Computed values

SnTe (tin(II) telluride) (space group P4$_{2}$/mmc, no. 131), on the lattice of PtTe / hybrid DFT (HSE06) (remark: doubtful) / density of states within about 0.2 eV of the Fermi level: 0.512 states/eV per atom
TlLi$_{2}$AsO$_{4}$ (space group I$\bar{4}$2m, no. 121) / r2SCAN+D4 / lowest optical phonon at the zone centre (negative if imaginary): 65.62 cm⁻¹ / mean electronic relative permittivity: 3.777 / long-wavelength refractive index (mean over directions): 1.943 / birefringence (extraordinary less ordinary index): -0.017
Al$_{3}$GaInN$_{5}$ (space group R3m, no. 160), +1.5% biaxial strain in the (0001) plane / PET-OMAD-S (machine-learned potential) / volume: 11.9 Å³ per atom
Sn$_{2}$HfGeO$_{8}$ (space group Cmmm, no. 65) / HSE06+BSE / refractive index at 589 nm with excitons: 2.050
CuAu-ordered copper indium sulfide, -1% biaxial strain in the (001) plane / DFT-LDA (remark: without LO-TO splitting) / top optical phonon: 323 cm⁻¹ [observed: unstrained CuInS2 (I-42d): highest zone-centre phonon 328 cm⁻¹ (infrared spectroscopy)]
SrOs2O6 (space group P-31m), +1.5% biaxial strain in the (0001) plane / DFT (PBEsol) / energy relative to the unstrained cell: 5.395 meV/atom / mean in-plane stress, positive in tension: 4.193 GPa
Cs3RbAu2P2 (space group Pm) / DFT (r2SCAN) / hole mass (harmonic mean over directions): 1.015 m_e
SnGe$_{4}$SSe$_{4}$ (space group R3m, no. 160), -2% uniaxial strain along [0001] / DFT (PBEsol) (remark: doubtful: it relaxed to a cell whose proportions differ from the given one's by over 8%) / lowest optical phonon at the zone centre (negative if imaginary): 44.27 cm⁻¹
ordered Sn$_{0.375}$Ge$_{0.625}$ (space group Cm, no. 8), +1% biaxial strain in the (001) plane / hybrid DFT (HSE06) / volume: 27.7 Å³ per atom
Cd$_{3}$ZnS$_{2}$Se$_{2}$ (space group Cm, no. 8) / DFT (r2SCAN) / energy of formation: -0.80 eV per atom
AuK$_{2}$Br$_{2}$Cl$_{2}$ (space group Cmmm, no. 65), -0.5% biaxial strain in the (001) plane / DFT (r2SCAN) (remark: without LO-TO splitting) / top optical phonon: 264 cm⁻¹
Pt$_{3}$ZrS$_{4}$Se$_{4}$ (space group P3m1, no. 156) / revTPSS (remark: doubtful: it includes the strain energy of another functional's geometry) / energy of formation: -0.54 eV per atom
SnHfO$_{4}$ (space group C2/m, no. 12) / HSE06+D3(BJ) / theoretical band gap: 4.15 eV
CuNaO (space group I4/mmm, no. 139) / HSEsol / theoretical band gap: 2.67 eV
InAl$_{3}$ZnCdO$_{8}$ (space group Cm, no. 8) / DFT (r2SCAN) / theoretical band gap: 2.36 eV
rock salt strontium selenide / r2SCAN+D3(BJ) / volume: 30.3 Å³ per atom [observed: volume 30.23 Å³/atom (diffraction)]
PdPtTi (space group P4/nmm, no. 129) / SG4 / volume: 15.1 Å³ per atom
Y5Co4Cu (space group P4/mmm) / DFT (r2SCAN) / net moment: 0.21 μB per atom
stannite Ag2CdGeSe4 (space group I-42m) / hybrid DFT (HSE06) / theoretical band gap: 0.88 eV
Y$_{2}$SrF$_{8}$ (space group C2/m, no. 12), -1% uniaxial strain along [001] / hybrid DFT (HSE06) / theoretical smallest direct gap: 9.470 eV
TiS (space group P63/mmc) / PBEsol+DMFT / largest lasting moment of a d shell in the paramagnet: 0.214 μB / largest instantaneous moment of a d shell: 1.623 μB / mass enhancement of the quasiparticles: 1.286
Sc3Hf (space group Immm) / MACE-MPA-0 (machine-learned potential) / volume: 23.5 Å³ per atom
InAuZr (space group Cmcm, no. 63) / DFT (r2SCAN) / density: 10.93 g/cm³ / mean distance to the nearest neighbour: 2.895 Å / lattice constant a: 4.543 Å / lattice constant b: 12.20 Å / lattice constant c: 4.417 Å / shortest distance from Au to another atom: 2.891 Å
Bi$_{2}$Ge$_{2}$O$_{7}$ (space group C2/m, no. 12), at 12 GPa / DFT (r2SCAN) / theoretical smallest direct gap: 2.714 eV
TlCsO$_{2}$ (space group R$\bar{3}$m, no. 166) / DFT-LDA / mean electron mass: 0.29 electron masses
Ga$_{3}$Y$_{6}$In$_{2}$Si (space group I4mm, no. 107) / DFT (PBEsol) / density of states within about 0.4 eV of the Fermi level: 0.670 states/eV per atom
PbRhNb (space group F$\bar{4}$3m, no. 216) / PET-OMAD-S (machine-learned potential) / shear modulus (Hill average): 44.65 GPa / Young's modulus (Hill average): 121.3 GPa / elastic constant C11: 205.9 GPa / elastic constant C12: 112.1 GPa / elastic constant C44: 43.19 GPa / Poisson's ratio (Hill average): 0.359
GeSiC2 (space group P-4m2) / PET-OMAD-S (machine-learned potential) / mean lattice thermal conductivity at 300 K: 210.8 W/(m K) / lattice thermal conductivity across the c axis at 300 K: 224.2 W/(m K) / lattice thermal conductivity along the c axis at 300 K: 184.1 W/(m K) / mean lattice thermal conductivity at 300 K with a single isotope of each element: 342.5 W/(m K)
MnFe2Si (space group Fm-3m), -1.6% biaxial strain in the (110) plane / PBEsol+SOC / net moment: 0.75 μB per atom [observed: unstrained MnFe2Si (Fm-3m): saturation moment per atom 0.4625 μB (2 K, spontaneous magnetization)]
Li$_{3}$NaCl$_{2}$I$_{2}$ (space group C2, no. 5) / hybrid DFT (HSE06) (remark: doubtful: it includes the strain energy of another functional's geometry) / energy of formation: -1.66 eV per atom
GdGa3O6 (space group R3), +2.4% uniaxial strain along [0001], other dimensions held / DFT (r2SCAN) / net moment: 0.70 μB per atom
MoRu$_{4}$Nb (space group P$\bar{6}$m2, no. 187) / DFT (PBEsol) / bulk modulus: 291 GPa